With r²SCAN, we obtain for KAl11O16(OH)2 in R-3m a bulk modulus of 131 GPa.
Calculations on Ba4CaPt2In in I4/mcm, no. 140 with r²SCAN yield a largest site-resolved magnetic moment of 0.29 μ_B, a magnetization of 0.00 T, an unsigned degree of spin polarisation at EF of 0.00 % and an energy of the lowest non-ferromagnetic order relative to the ferromagnetic state of -13 meV per magnetic atom.
With r2SCAN+rVV10, we obtain for BaSrCrTaO6 in F-43m, no. 216 a net spin moment of 0.0 μ_B/atom.
Calculations on a dilute Cu solute in Nb4WCN4 in Amm2 with r²SCAN yield an enthalpy of solution of Cu of 2.29 eV, a ΔH_sol(Cu) at saturation of 2.29 eV, a ΔV per Cu atom of -2.2 Å^3 and a heat of solution at saturation minus that from the element of 0.00 eV.
With the study of adsorption in HSE06+D4 (starting from r2SCAN's structures), we obtain for the (010) surface of Ga2TaSbO8 in P2/c a HSE06-D4 adsorption energy of H2O of -0.92 eV.
Calculations on Hf on Ga's site in Ga7As3O18 in P21/c with a hydrogen-like model (on r2SCAN+rVV10's band mass) (remark: a hydrogen-like estimate) yield a HSE06 depth of the defect's deepest level from the nearer band edge of 0.02 eV and a HSE06 hafnium donor ionization energy of 0.02 eV.
Calculations on α-SnSe in Pnma (no spin) with r2SCAN+rVV10 yield an average volume per atom of 27 Å^3/atom. In experiments on SnSe (Fm-3m), the volume is 27.27 Å³/atom (diffraction).
With a learned potential, on slabs that it relaxed and DFT didn't, we obtain for VPt4 in I4/m, no. 87 a weighted surface energy ⟨γ⟩ from the Wulff construction (slabs optimised with an ML potential, not with DFT) of 2.48 J/m², an area fraction of the dominant facet family in the Wulff shape (MLIP-relaxed slabs, no DFT relaxation) of 63 %, a flatness of the Wulff construction from slabs optimized with a machine-learned interatomic potential and not with DFT of 1, an equilibrium crystal shape (ECS) elongation from MLFF-relaxed slabs without DFT relaxation of 1 and a Wulff shape sphericity (MLIP-relaxed slabs, no DFT relaxation) of 0.94.
With r²SCAN, we obtain for TiW3N6 in P6_3/mcm, no. 193 a bulk modulus of 239 GPa.
With r2SCAN+rVV10, we obtain for Ca5Cd3O8 in R-3m, no. 166 a rigidity modulus of 68 GPa and a modulus of elasticity in tension of 174 GPa.
With r2SCAN+rVV10, we obtain for GeSi4As in R-3m, no. 166 an average volume per atom of 21 Å^3/atom.
With r²SCAN, we obtain for ZnW6O12 in R-3 an average volume per atom of 12 Å^3/atom.